With MVS, we obtain for rhombohedral YCdNS in R-3m, #166 (with the lattice vectors of YZnNS) a computed smallest direct gap of 0.824 eV.
With SevenNet-0 (machine-learned potential), we obtain for tetragonal Zr-Co-Al compound ZrCo3Al2 in P4/mmm, #123 an elastic constant C44 of 61.97 GPa, a Poisson's ratio (Hill average) of 0.362, a longitudinal speed of sound in a polycrystal of 5.968 km/s, a transverse speed of sound in a polycrystal of 2.774 km/s and an elastic Debye temperature of 392.8 K.
Calculations on cubic Rb6OTe2 in Fm-3m, #225 with GGA-PBEsol yield a computed band gap of 1.39 eV.
Calculations on tetragonal Cs2ZnTiTe4 (cesium zinc titanium telluride) in I-42m, #121 with DD-r2SCANH yield a computed smallest direct gap of 2.659 eV.
Calculations on niobium germanium carbide MAX phase with r²SCAN (remark: without LO-TO splitting) yield a highest zone-center phonon frequency of 600 cm⁻¹.
Calculations on rhombohedral K2H6SiO6 in R-3, #148 with r²SCAN yield a mean electron effective mass of 0.46 electron masses.
With v2-sregTM, we obtain for cubic MgSnTe (magnesium tin telluride) in F-43m, #216 a density of states within about 0.2 eV of the Fermi level of 0.502 states/eV per atom and a mean Fermi velocity of 4.807 10⁵ m/s.
Calculations on Pt4Al3Ge in Pm with HSE (remark: doubtful: it relaxed to a cell whose proportions differ from the given one's by over 8%) yield a volume of 15.8 Å³ per atom.
With GGA-PBEsol, we obtain for monoclinic BaMgTe2 (barium magnesium telluride) in Cm, #8 a volume of 32.8 Å³ per atom.
Experiment gives YInO3 (P63cm) a volume of 13.86 Å³/atom (diffraction). Calculations on monoclinic YInO3 (yttrium indium oxide) in Cm, #8 with GGA-PBEsol yield a volume of 12.9 Å³ per atom.
With HISS, we obtain for orthorhombic Ti2VSi3 (titanium vanadium silicide) in Amm2, #38 (pressure: 12 GPa) a density of states within about 0.2 eV of the Fermi level of 0.250 states/eV per atom.
With HSE, we obtain for rhombohedral AuGaO2 (gold gallium oxide) in R-3m, #166 (pressure: 10 GPa) a volume of 11.4 Å³ per atom.
Calculations on tetragonal SrYNO in P4/mmm, #123 with BLYP yield a formation energy of -2.45 eV per atom.
With r²SCAN, we obtain for cubic Mg-Y-Pt compound MgYPt4 in F-43m, #216 a density of states within about 0.2 eV of the Fermi level of 0.402 states/eV per atom, a shear modulus (Hill average) of 70.65 GPa, a Young's modulus (Hill average) of 187.1 GPa, an elastic constant C11 of 252.0 GPa, an elastic constant C12 of 140.5 GPa and an elastic constant C44 of 82.78 GPa.
With r²SCAN, we obtain for Y3AsSe2 in C2/m a volume of 24.2 Å³ per atom.
Calculations on ZrAgGa2 in P4/mmm (at 1.5 GPa) with PET-MAD-S 1.6 (machine-learned potential) (remark: without LO-TO splitting) yield a highest zone-center phonon frequency of 233 cm⁻¹.
With r²SCAN, we obtain for orthorhombic Ti2Nb2CN3 in Imm2, #44 an electron-phonon coupling constant λ of 1.195 and an electrons' mean free path at 300 K of 2.363 nm.
With DFT-LDA, we obtain for Cu5ZnAl2 in Cmmm a density of states within about 0.2 eV of the Fermi level of 0.208 states/eV per atom.
With GGA-PBEsol, we obtain for rhombohedral Na2SiSeO6 in R3, #146 ((11-20) in-plane biaxial strain of +2.25%) a lowest optical phonon at the zone centre (negative if imaginary) of 179.1 cm⁻¹, a mean electronic relative permittivity of 3.316 and a long-wavelength refractive index (mean over directions) of 1.821.
With MACE-MPA-0 (machine-learned potential), we obtain for rhombohedral CsMg2Cd2P3 (cesium magnesium cadmium phosphide) in R-3m, #166 a shear modulus (Hill average) of 20.29 GPa, a Young's modulus (Hill average) of 51.45 GPa, an elastic constant C11 of 78.20 GPa, an elastic constant C12 of 39.67 GPa, an elastic constant C13 of 13.80 GPa and an elastic constant C33 of 55.28 GPa.
Calculations on tetragonal Y2NBi in P4/nmm, #129 ((110) in-plane biaxial strain of -1%) with r²SCAN yield a lowest optical phonon at the zone centre (negative if imaginary) of 51.13 cm⁻¹.
Calculations on Mg2Zn2Se3Te in C2 with GGA-PBEsol yield a transverse speed of sound in a polycrystal of 2.079 km/s and an elastic Debye temperature of 235.4 K.
Calculations on orthorhombic BaPdPt2O6 (barium palladium platinum oxide) in Cmmm, #65 with GGA-PBEsol yield an elastic Debye temperature of 334.5 K.
Calculations on LiK2BiCl6 in R3 with r²SCAN yield a formation energy of -1.80 eV per atom.
With r²SCAN, we obtain for monoclinic ordered Sc0.375In0.375Al0.125Ga0.125N in P2/m, #10 (remark: doubtful) a hole mass (harmonic mean over directions) of 0.535 m_e.
With r2SCAN+D3(BJ), we obtain for monoclinic Sn2O3 (tin sesquioxide) in P21/c, #14 ((001) in-plane biaxial strain of -0.75%) an energy relative to the unstrained cell of 1.095 meV/atom and a mean in-plane stress, positive in tension of -1.699 GPa.
Calculations on hexagonal Ta-Cr compound Ta4Cr3 in P6/mmm, #191 (uniaxial strain ∥ [0001]: +1.2%) with HSE yield a density of states within about 0.2 eV of the Fermi level of 0.545 states/eV per atom, an energy relative to the unstrained cell of 2.243 meV/atom and a uniaxial stress, positive in tension of 3.639 GPa.
With rev-vdW-DF2, we obtain for rhombohedral Te2Se in R3m, #160 (pressure: 1.5 GPa) (remark: doubtful: two programs disagree under rev-vdW-DF2) a mean lattice thermal conductivity at 300 K of 3.147 W/(m K), a lattice thermal conductivity across the c axis at 300 K of 3.950 W/(m K), a lattice thermal conductivity along the c axis at 300 K of 1.540 W/(m K) and a mean lattice thermal conductivity at 300 K with a single isotope of each element of 3.188 W/(m K).
With PET-OMat-S (machine-learned potential), we obtain for hexagonal Ba2NiCuAs2 (barium nickel copper arsenide) in P-6m2, #187 a shear modulus (Hill average) of 29.30 GPa, a Young's modulus (Hill average) of 74.73 GPa, an elastic constant C11 of 101.0 GPa, an elastic constant C12 of 42.53 GPa, an elastic constant C13 of 30.68 GPa and an elastic constant C33 of 91.32 GPa.
With r²SCAN, we obtain for tetragonal ordered Hf0.5Zr0.5ScGa2Sb2 in I4mm, #107 a density of 7.136 g/cm³, a mean distance to the nearest neighbour of 2.865 Å, a lattice constant a of 5.680 Å, a lattice constant c of 16.23 Å, a mean distance from Sc to its 9 nearest neighbours of 2.989 Å and a mean distance from Zr to its 9 nearest neighbours of 2.962 Å.
With HISS, we obtain for AgAuCuVTe4 in P222 (remark: doubtful) a hole mass (harmonic mean over directions) of 0.437 m_e.
With PET-OMat-S (machine-learned potential), we obtain for MgHgCd2Te4 in Cm a formation energy of -0.49 eV per atom.